Be (beryllium) (space group No. 194) by PET-OMAD-S (machine-learned potential) → average volume per atom 8 Å³ per atom; vs experiment: volume 8.11 Å³/atom (diffraction)
sellaite (magnesium difluoride), -2% strain applied along the [001] axis by PBE+D3(BJ) → average volume per atom 11 Å³ per atom; vs experiment: unstrained MgF2 (P42/mnm): volume 10.88 Å³/atom (diffraction)
ordered W0.875Mo0.125 (space group No. 200) by EAM (force field) → average volume per atom 17 Å³ per atom
NbHfCN (space group No. 109) by DFT-PBEsol → average volume per atom 11 Å³ per atom
WMoGe2Si2 (space group P4mm) by DFT-r2SCAN → average volume per atom 14 Å³ per atom
KI (space group Fm-3m) by DFT-PBEsol → average volume per atom 43 Å³ per atom; vs experiment: volume 44.09 Å³/atom (diffraction)
MgO (magnesium monoxide), under 4.5 GPa by DFT-PBE → average volume per atom 9 Å³ per atom; vs experiment: MgO (Fm-3m) at ambient pressure: volume 9.28 Å³/atom (77 K, diffraction)
InKSe2 (space group No. 140) by DFT-PBEsol → average volume per atom 28 Å³ per atom; vs experiment: InKSe2 (C2/c): volume 31.17 Å³/atom (diffraction)
MoW2 (space group No. 164) by DFT-r2SCAN → average volume per atom 16 Å³ per atom
rock-salt caesium fluoride, under 2 GPa by DFT-r2SCAN → average volume per atom 25 Å³ per atom; vs experiment: CsF (Fm-3m) at ambient pressure: volume 27.11 Å³/atom (diffraction)
AlSrGeH (space group No. 156) by PET-OMAD-S (machine-learned potential) → average volume per atom 19 Å³ per atom
TiAl2 (space group No. 71) by DFT (LDA) → average volume per atom 16 Å³ per atom; vs experiment: TiAl2 (Cmmm): volume 16.09 Å³/atom (diffraction)
δ-Ni2Al3 by EAM (force field) → average volume per atom 16 Å³ per atom
K2PdBr4 (dipotassium tetrabromopalladate) (space group No. 123), +1% strain applied along the [001] axis by DFT-PBEsol → average volume per atom 33 Å³ per atom; vs experiment: unstrained K2PdBr4 (P4/mmm): volume 33.79 Å³/atom (diffraction)
WC-type molybdenum monophosphide by PET-OMat-S (machine-learned potential) → average volume per atom 15 Å³ per atom; vs experiment: volume 14.35 Å³/atom (diffraction)
Ag5Sr (space group No. 191) by DFT (LDA) → average volume per atom 20 Å³ per atom; vs experiment: volume 21.47 Å³/atom (diffraction)
ordered In0.5Al0.5N (space group No. 160), (0001) plane strained biaxially by +0.8% by PET-OMAD-S (machine-learned potential) → average volume per atom 13 Å³ per atom
c-boron nitride by PET-OMat-S (machine-learned potential) → average volume per atom 6 Å³ per atom; vs experiment: volume 5.91 Å³/atom (diffraction)
fcc Ca (space group Fm-3m) by DFT-r2SCAN → average volume per atom 43 Å³ per atom; vs experiment: volume 43.93 Å³/atom (298 K, diffraction)
full-Heusler Ga2IrLi by PET-OMAD-S (machine-learned potential) → average volume per atom 14 Å³ per atom; vs experiment: volume 13.53 Å³/atom (diffraction)
La2PTe (space group No. 123) by DFT-PBEsol → average volume per atom 30 Å³ per atom
β-mercury(II) sulfide by DFT-PBE → average volume per atom 27 Å³ per atom; vs experiment: volume 25.05 Å³/atom (diffraction)
rock-salt hafnium(IV) carbide by PET-OMAD-S (machine-learned potential) → average volume per atom 12 Å³ per atom
ordered Ge0.25Si0.75 (space group No. 156) by DFT-PBE → average volume per atom 21 Å³ per atom